{"compound": "CdZn3Sb8O16", "space_group": "P1, triclinic", "method": "r2SCAN+rVV10", "mean atomic volume [Å3/atom]": 15.6}
{"compound": "MgBe2Cl6", "space_group": "Pbcn, orthorhombic", "method": "HSE06", "mean atomic volume [Å3/atom]": 21.9}
{"compound": "LaAu2Zn3", "space_group": "P6/mmm, hexagonal", "method": "r2SCAN", "mean atomic volume [Å3/atom]": 19.2}
{"compound": "Zr4O5N2", "space_group": "Cc", "method": "r2SCAN", "mean atomic volume [Å3/atom]": 12.1}
{"compound": "CdIr2Se4", "space_group": "Fd-3m, cubic", "method": "r2SCAN", "mean atomic volume [Å3/atom]": 22.0}
{"compound": "Mg3Rh4Al", "space_group": "Im-3m", "method": "PBEsol", "mean atomic volume [Å3/atom]": 14.1}
{"compound": "ZnBe2Se3", "space_group": "I-4m2, tetragonal", "method": "r2SCAN+rVV10", "mean atomic volume [Å3/atom]": 18.8}
{"compound": "CsFe2Te2", "space_group": "Cmmm, orthorhombic", "method": "r2SCAN", "mean atomic volume [Å3/atom]": 29.1}
{"compound": "Ca2Y3In3Te8", "space_group": "R-3m", "method": "r2SCAN", "mean atomic volume [Å3/atom]": 33.7}
{"compound": "MoRu3Os4", "space_group": "P-6m2, hexagonal", "method": "r2SCAN", "mean atomic volume [Å3/atom]": 14.0}
{"compound": "CaLaAgS3", "space_group": "Pnma, orthorhombic", "method": "r2SCAN", "mean atomic volume [Å3/atom]": 22.9}
{"compound": "Ca2C12As", "space_group": "P-3m1, trigonal", "method": "r2SCAN", "mean atomic volume [Å3/atom]": 12.0}
{"compound": "NaBeP", "space_group": "P63/mmc", "method": "r2SCAN+rVV10", "mean atomic volume [Å3/atom]": 16.9}
{"compound": "Li4MoO5", "space_group": "P-1, triclinic", "method": "r2SCAN", "mean atomic volume [Å3/atom]": 8.8, "observed": "volume = 8.91 Å³/atom (diffraction)"}
{"compound": "Ti2TaN3", "space_group": "P63/mmc, hexagonal", "method": "r2SCAN", "mean atomic volume [Å3/atom]": 9.9}
{"compound": "D022 TaNi3", "method": "PBEsol", "mean atomic volume [Å3/atom]": 11.9, "observed": "volume = 12.26 Å³/atom (diffraction)"}